* HfTa₃Se₈ (space group I-42m): MACE-MPA-0 (machine-learned potential) mean atomic volume 22 Å³ per atom
* TaVCo₆ (space group P-6m2), at 8 gigapascals: r²SCAN mean atomic volume 11 Å³ per atom
* Cd₄SSeTe₂ (space group P3m1), (0001) plane strained biaxially by +1.5%: GGA-PBE mean atomic volume 32 Å³ per atom
* LiBaScTeO₆ (space group F-43m): LDA+U mean atomic volume 12 Å³ per atom
* Sb2MnFeO6 (space group R3): GGA-PBE (remark: not the ground state) mean atomic volume 13 Å³ per atom
* GeGa₂Te₄ (space group I-4m2), at 4 gigapascals: GGA-PBE mean atomic volume 26 Å³ per atom
* delta-Al3Ni2 (space group P-3m1), -0.8% uniaxial strain along [0001]: EAM (force field) mean atomic volume 16 Å³ per atom
* ZnSiO3 (space group Imm2), +2.4% uniaxial strain along [100]: SevenNet-l3i5+D3(BJ) (machine-learned potential) mean atomic volume 9 Å³ per atom [measured: unstrained ZnSiO3 (C2/c): volume = 11.05 Å³/atom (diffraction)]
* Ca₃VN₃ (space group Cmcm): GGA-PBEsol mean atomic volume 15 Å³ per atom [measured: volume = 16.02 Å³/atom (diffraction)]
* rock salt InN (space group Fm-3m): GFN1-xTB (tight binding) mean atomic volume 14 Å³ per atom [measured: InN (P63mc): volume = 15.39 Å³/atom (diffraction)]
* TiW₂Al (space group Fm-3m): LDA mean atomic volume 15 Å³ per atom
* Li₂FeCo₃O₈ (space group R3m): GGA-PBE mean atomic volume 9 Å³ per atom
* CoNiCu (space group P3m1): PET-OMat-S (machine-learned potential) mean atomic volume 11 Å³ per atom
* SnAu (space group P6₃/mmc): GGA-PBE mean atomic volume 29 Å³ per atom
* HgSe (space group P3₂21): LDA mean atomic volume 24 Å³ per atom [measured: HgSe (F-43m): volume = 27.98 Å³/atom (diffraction)]
* TaW (space group I41/amd): MACE-MPA-0 (machine-learned potential) mean atomic volume 17 Å³ per atom
* TaSTe (space group F-43m): PW91 mean atomic volume 25 Å³ per atom
* wurtzite ZnTe (space group P63mc), +1.6% biaxial strain in the (0001) plane: PET-OMat-S (machine-learned potential) mean atomic volume 30 Å³ per atom [measured: unstrained ZnTe (P63mc): volume = 27.59 Å³/atom (diffraction)]
* CuSn₄ (space group Ccce): GGA-PBEsol (remark: doubtful: the k-mesh, or the interpolation on it, may be too coarse) mean atomic volume 23 Å³ per atom
* zinc blende GaP: PET-MAD-S 1.6 (machine-learned potential) mean atomic volume 20 Å³ per atom [measured: volume = 20.24 Å³/atom (diffraction)]
* Ni₄Pt₂Si₃ (space group Amm2): MACE-MPA-0 (machine-learned potential) mean atomic volume 13 Å³ per atom
* Ga₅AlAs₆ (space group Cm): CHGNet 0.3.0 (machine-learned potential) mean atomic volume 24 Å³ per atom
* YVO₂Se₂ (space group P-4m2), at 6 gigapascals: GGA-PBE mean atomic volume 18 Å³ per atom
* MoReS3Se (space group Pmm2), -0.8% biaxial strain in the (010) plane: rev-vdW-DF2 mean atomic volume 18 Å³ per atom